Simulation summary

Calculations on NaLiMn2F7 [Imm2] with r2SCAN yield a net magnetization of 0.82 μB per atom.

Calculations on Al2GaN3 [P3m1, trigonal] with PBEsol yield a calculated minimum direct energy gap of 2.953 eV. Experiment gives Al2GaN3 (alloy, P63mc) a band gap of 4.87 eV (film, optical transmittance and reflectance).